Al₂SSe (P-6m2, No. 187), in the Ga₂SeS lattice by HSE06@PBE → theoretical band gap 1.75 eV
AsMg₂O₁₂Sb₃ (Cmm2, No. 35) by PBEsol → theoretical band gap 1.05 eV
O₂Sn (P3₂21, No. 154) by LDA → theoretical band gap 1.95 eV [observed: O2Sn (P42/mnm): optical gap = 3.63 eV (powder, diffuse reflectance)]
ZnSCl (P21/m), on the lattice of HgSCl by PBE+D3(BJ) → theoretical band gap 0.00 eV